Computed values

With revPBE+D3(BJ), we obtain for Sb8SeSTe10 (space group P-1) a calculated band gap E$_g$ of 0.0 eV. Calculations on a (100)-oriented orthorhombic CsCNS surface (space group Pnma) (4.0 Å thick layer) with DFT (PBE) yield a calculated band gap E$_g$ of 4.0 eV. As measured, Na0.5Bi0.5TiO3 (alloy, R3c) has an optical gap of 3.03 eV (ceramic, direct-gap Tauc plot, UV-visible Tauc plot). Calculations on monoclinic Ti$_2$BiNaO$_6$ (space group C2/m) with PBE0 yield a calculated band gap E$_g$ of 4.8 eV. In experiments on AlGaO3 (alloy, R-3c), the band gap is 6.45 eV (film, XPS energy-loss onset). With DFT-LDA, we obtain for rhombohedral AlGaO$_3$ (space group R3m) (remark: doubtful: it relaxed to a cell whose proportions differ from the given one's by over 8%) a calculated band gap E$_g$ of 2.8 eV. As measured, Hf0.5Ti0.5O2 (orthorhombic, Pbcn) has an optical gap of 3.42 eV (film, annealed, indirect allowed transition, XPS Hf:Ti 0.38:0.62, optical absorption). With HSEsol, we obtain for monoclinic ordered Hf$_{0.5}$Ti$_{0.5}$O$_2$ (space group P2/c) a calculated band gap E$_g$ of 4.4 eV. With DFT (PBEsol), we obtain for the (010) surface of IrCo5 (space group Cmmm) (5.3 Å film) a calculated band gap E$_g$ of 0.0 eV. Measurements on bulk CrBr3 (R-3) find an optical gap of 1.68 eV (4.2 K, optical absorption). With r2SCAN meta-GGA, we obtain for a sheet of CrBr3 (space group R-3) (1 layer) a calculated band gap E$_g$ of 2.2 eV. Measurements on bulk RuO2 (P42/mnm) find a band gap of 0 eV (a metal, no gap). With r2SCAN meta-GGA, we obtain for a (110)-oriented modified-fluorite RuO$_2$ surface (6.8 Å thick layer) a calculated band gap E$_g$ of 0.0 eV. Calculations on a (100)-oriented orthorhombic CdBa$_2$As$_2$ surface (space group Cmc2$_1$) (6.8 Å thick layer) with DFT (PBEsol) yield a calculated band gap E$_g$ of 0.7 eV. Calculations on a sheet of ZrSnS2Se2 (space group Cm) (2 layers) with DFT-LDA yield a calculated band gap E$_g$ of 0.0 eV. Calculations on ZrSiC2 (space group P63mc) with HSE06@PBE yield a calculated band gap E$_g$ of 1.6 eV. Calculations on a (11$\bar{2}$0)-oriented hexagonal-diamond Ge surface (hydrogen-terminated film, 6.0 Å thick) with HSE06 hybrid DFT yield a calculated band gap E$_g$ of 2.7 eV. With AM05, we obtain for ZrGa2-type Al$_2$Ti a calculated band gap E$_g$ of 0.0 eV. Experimentally, In2O3 (R-3c) has an optical gap of 3.7 eV (corundum (α)). Calculations on corundum-type In$_2$O$_3$ with B3LYP yield a calculated band gap E$_g$ of 2.8 eV. Experimentally, AlN (P63mc) has a band gap of 6.2 eV (wurtzite, 298 K). Calculations on wurtzite AlN with LAK yield a calculated band gap E$_g$ of 5.1 eV. Calculations on a (110)-oriented tetragonal ZnCu$_4$ surface (space group I4/m) (8.2 Å thick layer) with RPBE yield a calculated band gap E$_g$ of 0.0 eV.